First-principles data

According to HISS, Ga$_3$AlSb$_3$As in Pm has a calculated minimum direct energy gap of 0.563 eV.
According to DD-r2SCANH, orthorhombic perovskite MgGeO$_3$ has a calculated minimum direct energy gap of 6.385 eV. Experimentally, MgGeO3 (Pbca) has an optical gap of 5.68 eV (polycrystal, 295 K, diffuse reflectance).